First-principles data

Crystal & Space group & System & Theory & Remark & Result & experimental value \\
\hline
Ag₂V₃SbS₆ & P6̄2m, #189 & neutral antimony on the silver site, relative to the pure elements, supercell of 36 atoms & r2SCAN+D3(BJ)-ATM & - & defect formation enthalpy ΔHf -0.38 eV & - \\
AlPdZr₂ & - & thin film exposing the (110) face, ~11 Å thick, outermost Al replaced by Ga & HSE06 & - & electron work function 3.84 eV & - \\
CuInSb & F4̄3m, #216 & - & LDA & doubtful & DOS within ~0.4 eV of EF 0.491 states/eV per atom & - \\
Na3ScBr6 & P-31c & (0001) surface, 6.5 Å film & PBEsol & - & E_surf 0.15 J m⁻² & - \\
Ga₂LuCeO₆ & R32, #155 & - & PBEsol & - & density 8.185 g/cc; mean nearest-neighbour distance 2.025 Å; lattice constant a 5.456 Å; cell length c 12.99 Å; mean Ce–neighbor distance (3 nearest neighbors) 2.315 Å; mean Lu–neighbor distance (3 nearest neighbors) 2.184 Å & - \\
Pt₅Ir₄ (100) & I4/mmm, #139 & slab thickness = 4.1 Å & PET-OMat-S (machine-learned potential) & - & E_surf 2.13 J m⁻² & - \\
RuZrP & P31m, #157 & antimony-for-phosphorus substitution (next to 3 Ru and 6 Zr), on 1 of 9 sublattice sites & PBEsol & - & substitution energy 2.27 eV & - \\
Ta₅Si₃ & Fmmm, #69 & silver-for-tantalum substitution (11-fold site), on 1 of 20 sublattice sites & HISS & - & DOS within ~0.4 eV of EF 0.243 states/eV per atom & - \\
FeScSi (100) & P4/nmm, #129 & slab thickness = 9.7 Å & HSE12s & doubtful & electron work function 3.89 eV & - \\
BiAgSrSe₃ (010) & P2₁/m, #11 & slab thickness = 4.2 Å & rev-vdW-DF2 & - & calculated min. direct gap 1.702 eV & - \\
SnNbTiHf (110) & P4mm, #99 & slab thickness = 12.3 Å & r2SCAN & - & mean nearest-neighbour distance 2.834 Å; geometric slab thickness excluding atomic radii 10.65 Å; shortest interatomic contact 2.749 Å & - \\
CdCl2-type CdBr₂ & R3̄m, #166 & isolated sheet, 2-layer slab & r2SCAN+D3(BJ) & - & calculated min. direct gap 3.720 eV & bulk CdBr2 (R-3m): band gap = 4.5 eV \\
PbB₂Se₄ (100) & I422, #97 & slab thickness = 14.8 Å & r2SCAN & - & E_surf 0.24 J m⁻² & - \\
TiO₂-II & Pbcn, #60 & barium-for-titanium substitution, on 1 of 16 sublattice sites & GAM & doubtful: it includes the strain energy of another functional's geometry & substitution energy 5.03 eV & - \\
A15 Cr₃Si & - & tin-for-silicon substitution, on 1 of 8 sublattice sites & r2SCAN & - & lattice constant a 4.510 Å; avg. dopant–NN distance (12 neighbors) 2.617 Å; relative change in volume per atom 2.555 % & - \\
Ga₃AuLa₃Ge₂ & P31m, #157 & cadmium-for-gold substitution, on 1 of 6 sublattice sites & r2SCAN & - & lattice constant a 7.425 Å; cell length c 4.413 Å; avg. dopant–NN distance (9 neighbors) 2.929 Å; relative change in volume per atom 0.490 % & - \\
AuZrGe₂ (101) & P4/nmm, #129 & slab thickness = 14.4 Å & HSE06 & doubtful: it includes the strain energy of another functional's geometry & E_surf 1.37 J m⁻² & - \\
InGa2AsSb2 & Cm & (010) surface, 6.5 Å film & HSE06 & - & IP 5.04 eV & - \\
antiperovskite MgCo3C & Pm-3m & Pb substituting for Mg, 1 in 8 & HSE06 & doubtful & DOS within ~0.4 eV of EF 0.386 states/eV per atom; total spin magnetic moment of the cell 35.01 μ_B & - \\
La₂Mg (100) & Cmcm, #63 & slab thickness = 5.7 Å & PBEsol & - & E_surf 0.88 J m⁻² & - \\
SnNi₂Hf₂ (100) & P4₂/mnm, #136 & slab thickness = 14.0 Å & r2SCAN & - & electron work function 3.83 eV & - \\
trigonal BaSi₂ & P3̄m1, #164 & - & PET-MAD-S 1.6 (machine-learned potential) & - & volume 25.4 Å³ per atom & volume = 25.20 Å³/atom (diffraction) \\
La₈AsSe₄S₃ & R3̄m, #166 & neutral lanthanum vacancy (next to 3 S and 3 Se), 32-atom simulation cell & PBEsol & - & DOS within ~0.4 eV of EF 0.483 states/eV per atom & - \\
Mo₂Ge₃ & C2/m, #12 & neutral germanium vacancy (site 3 of 3), 30-atom supercell, Mo-rich conditions & r2SCAN & - & defect formation enthalpy ΔHf 2.65 eV & - \\
Pb₂Cs₂STe₂ (010) & C2/m, #12 & slab thickness = 7.9 Å & PBEsol & - & calculated bandgap energy 1.62 eV & - \\
AuSrP (010) & Cmc2₁, #36 & slab thickness = 11.5 Å & r2SCAN & - & E_surf 0.79 J m⁻² & - \\
Rh₂IrHf & P4/mmm, #123 & neutral oxygen interstitial, 32-atom simulation cell & HISS & - & DOS within ~0.4 eV of EF 0.408 states/eV per atom & - \\
ZnCdMgS₃ (101̄0) & P6₃mc, #186 & slab thickness = 6.9 Å & HSE06 & - & IP 5.07 eV & - \\
Al₇La₆ (101̄1) & R3̄m, #166 & slab thickness = 9.9 Å & HSE06 & - & DOS within ~0.2 eV of EF 0.724 states/eV per atom & - \\
RuCs₂Cl₆ (110) & Fm3̄m, #225 & slab thickness = 7.2 Å & HISS & - & calculated bandgap energy 2.81 eV & - \\
Mo₂V₅Nb & I4/mmm, #139 & - & PBEsol & - & DOS within ~0.4 eV of EF 1.299 states/eV per atom & - \\
IrNb₈ (110) & I4/mmm, #139 & slab thickness = 20.5 Å & HSE06 & - & calculated bandgap energy 0.00 eV & - \\